Measurements on Sn3N4 (Fd-3m) find an ionisation energy of 5.9 eV (film).
Q: What does rev-vdW-DF2 give for the (0001) surface of beta-Sn3N4 (P63/m) (6.9 Å film)?
A: The ionization potential is 6.00 eV.

Q: What does DFT-PBEsol give for the Sc1 Se2 Tl1 (112̄0) surface (R3̄m, #166) (5.9 Å film)?
A: The ionization potential is 4.44 eV.

Task: estimate the DFT-PBEsol result for the chalcopyrite AgAlTe₂ (110) surface (8.8 Å film).
Answer: ionization potential 5.34 eV

In experiments on InP (F-43m), the ionisation energy is 5.7 eV (photoemission threshold).
Task: estimate the HSE06@PBE result for the wurtzite InP (101̄0) surface (3.6 Å film).
Answer: ionization potential 5.73 eV

Task: estimate the HSE06@PBE result for a sheet of In2AlGaSe2Te2 (Pm) (1 layer) (remark: doubtful).
Answer: ionization potential 6.05 eV

Q: What does DFT-r2SCAN give for the (010) surface of GaAlO3 (Cc) (8.4 Å film)?
A: The ionization potential is 7.40 eV.

Task: estimate the DFT-PBE result for the ordered HgS₀.₅Se₀.₅ (112̄0) surface (P3m1, #156) (8.5 Å film).
Answer: ionization potential 5.52 eV

Q: What does DFT-HSE06 give for the (11-20) surface of MgSnCS (R3m) (3.8 Å film)?
A: The ionization potential is 5.68 eV.

Q: What does WC give for the Ga1 In1 O3 (112̄0) surface (R3c, #161) (5.3 Å film)?
A: The ionization potential is 6.71 eV.

Task: estimate the DFT-PBEsol result for the (010) surface of NaNO2 (Imm2) (10.8 Å film).
Answer: ionization potential 6.21 eV

When the (10-10) surface of ZnO (P63mc) is measured, the ionisation energy is 7.82 eV ((10-10) face).
Q: What does DFT-PBEsol give for the wurtzite ZnO (101̄0) surface (P6₃mc, #186) (11.2 Å film)?
A: The ionization potential is 5.85 eV.

Experimentally, CdTe (F-43m) has an ionisation energy of 5.78 eV.
Q: What does DFT-PBE give for the hexagonal CdTe (112̄0) surface (4.7 Å film)?
A: The ionization potential is 5.58 eV.

Task: estimate the DFT-PBEsol result for a 2D slab of Br1 F1 N2 Ti2 (Pmm2, #25) (2 layers) (remark: doubtful).
Answer: ionization potential 6.54 eV

Q: What does HSE06@PBE give for the t-ZrO₂ (100) surface (3.6 Å film)?
A: The ionization potential is 7.41 eV.

Task: estimate the WC result for the Ag1 Cl1 Li3 P1 (112̄0) surface (R3m, #160) (7.1 Å film).
Answer: ionization potential 4.41 eV

Task: estimate the HSE06@PBE result for a 2D slab of As2 Se3 (C2/m, #12) (2 layers).
Answer: ionization potential 5.39 eV

Q: What does HSEsol give for a 2D slab of ordered W₀.₅Mo₀.₅S₁.₂₅Se₀.₇₅ (remark: doubtful)?
A: The ionization potential is 5.80 eV.

Q: What does r2SCAN+D4 give for a 2D slab of ordered In₀.₅Ga₀.₅S₀.₅Se₀.₅ (R3m, #160) (4 layers) (remark: doubtful)?
A: The ionization potential is 5.70 eV.

Task: estimate the DFT-PBEsol result for the Al1 In2 P1 Sb2 (010) surface (Imm2, #44) (11.0 Å film).
Answer: ionization potential 4.53 eV

Q: What does SCAN give for the (010) surface of GaAl3PAs3 (Cm) (6.0 Å film)?
A: The ionization potential is 5.61 eV.

Measurements on AlAs (F-43m) find an ionisation energy of 6 eV.
Q: What does HSE03 give for the WZ AlAs (101̄0) surface (14.0 Å film)?
A: The ionization potential is 5.66 eV.

Task: estimate the DFT-r2SCAN result for a sheet of SnPtSe2S2.
Answer: ionization potential 5.72 eV

Task: estimate the PBE+D3(BJ) result for the ordered Ga₀.₅Al₀.₅N (010) surface (Pmc2₁, #26) (5.4 Å film).
Answer: ionization potential 5.79 eV

Task: estimate the DFT-r2SCAN result for a (001)-oriented film of Ag1 Cl1 (about 11 Å thick, with Cu for the outermost Ag).
Answer: ionization potential 5.37 eV

In the lab, the (110) surface of ZnTe (F-43m) shows an ionisation energy of 5.75 eV ((110) face).
Task: estimate the HSE06@PBE result for the (110) surface of ZnTe (F-43m) (8.7 Å film).
Answer: ionization potential 5.73 eV

Task: estimate the PBEsol+D3(BJ) result for a 2D slab of ordered H₂Mg₀.₅Cd₀.₅O₂ (C2/m, #12) (2 layers).
Answer: ionization potential 4.00 eV

Q: What does DFT-PBE give for the β-Si₃N₄ (0001) surface (4.4 Å film)?
A: The ionization potential is 5.84 eV.

Q: What does DFT (LDA) give for the ordered Si₀.₅Ge₀.₅ (001) surface (Pmma, #51) (16.5 Å film, hydrogen-capped)?
A: The ionization potential is 4.68 eV.

Q: What does PBE+D3 give for the (0001) surface of alpha-quartz GeO2 (P3221) (5.7 Å film)?
A: The ionization potential is 8.06 eV.

Task: estimate the r2SCAN+rVV10 result for the vacancy-ordered double perovskite K₂PtBr₆ (111) surface (18.3 Å film).
Answer: ionization potential 6.58 eV

Q: What does HSE06@PBE give for the ordered NaCl₀.₆Br₀.₄ (001) surface (C2/m, #12) (12.8 Å film)?
A: The ionization potential is 7.46 eV.

Q: What does r2SCAN+rVV10 give for the Hf1 O2 (100) surface (Pca2₁, #29) (7.8 Å film)?
A: The ionization potential is 7.53 eV.